Compound, Space group, System, Functional, Remark, Volume per atom [A^3/atom], experiment
Ag2CrS2F, No. 164, all spins aligned parallel, DFT (PBEsol), -, 15.7, -
Ba2PbBr3I3, No. 190, -, DFT (r2SCAN), -, 36.1, -
SiTe, No. 36, "input geometry: Cmc2_1, No. 36", rev-vdW-DF2, -, 28.2, -
Fe4MnPd2Ni, No. 123, -, DFT (PBEsol), -, 12.4, -
KInSe2, No. 122, -, TM, -, 31.0, KInSe2 (C2/c): volume 31.17 Å³/atom (diffraction)
CoIn2, No. 70, [001] axis strained uniaxially by -1.5%, DFT (r2SCAN), -, 17.9, unstrained CoIn2 (Fddd): volume 18.46 Å³/atom (diffraction)
ZrAu3S4, No. 215, -, DFT (PBEsol), -, 25.3, -
Ti2NbCo3, Amm2, at 2.5 GPa, DFT (PBEsol), -, 13.1, -
MgAgAs-type ErNiSb, -, -, MACE-MPA-0 (machine-learned potential), -, 21.1, volume 20.55 Å³/atom (diffraction)
BAl2N2As, No. 156, -, vdW-DF2, -, 12.4, -
rutile TaO2, P42/mnm, -, r2SCAN-L, -, 11.8, TaO2 (I41/a): volume 11.31 Å³/atom (diffraction)
O, No. 67, -, BEEF-vdW, -, 13.3, -
PdSn6, No. 123, -, DFT (r2SCAN), -, 25.4, -
Sc2CI2, No. 164, "(0001) biaxial strain, ε = -1.5%", r2SCAN+D3(BJ), -, 22.6, -
CsNa2CdF5, No. 71, -, DFT (PBEsol), -, 16.8, -
La6GeSb2, No. 38, -, SevenNet-0 (machine-learned potential), doubtful, 32.5, -
fcc Cu, -, [001] axis strained uniaxially by +3%, DFT (PBEsol), -, 11.5, unstrained Cu (Fm-3m): volume 11.50 Å³/atom (diffraction)
CdZn4SeTe4, Cm, -, DFT (r2SCAN), -, 28.6, -
AtIBr2, No. 36, pressurized to 2 GPa, r2SCAN+D3(BJ), -, 34.4, -
In6TeSe2S3, No. 156, [11-20] axis strained uniaxially by -3%, r2SCAN+D3(BJ), -, 28.5, -
Cu2ZnGeS4, No. 40, -, PET-MAD-S 1.6 (machine-learned potential), -, 18.6, -
Ba3LaZn4, No. 123, -, SevenNet-0 (machine-learned potential), -, 32.4, -
HfTi2N3, C2/m, -, DFT (r2SCAN), -, 10.3, -
Y2ZrIr3, No. 123, "(001) biaxial strain, ε = +2%", DFT (PBEsol), -, 19.1, -